HfGe2O6 (space group Pbcn)
functional: HSE06
mean atomic volume: 9.8 Å^3/atom

ZrTiAg (space group I4mm)
functional: r²SCAN
mean atomic volume: 19.1 Å^3/atom

NbW2B4 (space group Immm)
functional: r²SCAN
mean atomic volume: 9.8 Å^3/atom

Sc3GeC (space group Pm-3m)
functional: r²SCAN
mean atomic volume: 17.4 Å^3/atom

TiRe3 (space group Immm)
functional: r²SCAN
mean atomic volume: 14.8 Å^3/atom

CsCl-type RuSi (space group Pm-3m)
functional: PBEsol
mean atomic volume: 12.3 Å^3/atom

CuNbO3F (space group P-1)
functional: r²SCAN
mean atomic volume: 12.5 Å^3/atom
expt.: volume 12.44 Å³/atom (diffraction)

NiSnO3 (nickel(II) stannate) (space group R3c)
functional: r2SCAN+U
mean atomic volume: 11.0 Å^3/atom

CoHg8As7P8 (space group P1)
functional: r²SCAN
mean atomic volume: 24.3 Å^3/atom

PrNiIn4 (space group Cmcm)
functional: r2SCAN+rVV10
mean atomic volume: 22.2 Å^3/atom

Ge7AsF32 (space group I-43m)
functional: optB86b-vdW
mean atomic volume: 16.2 Å^3/atom

Cd5SeS4 (space group Cmc2_1)
functional: r²SCAN
mean atomic volume: 26.1 Å^3/atom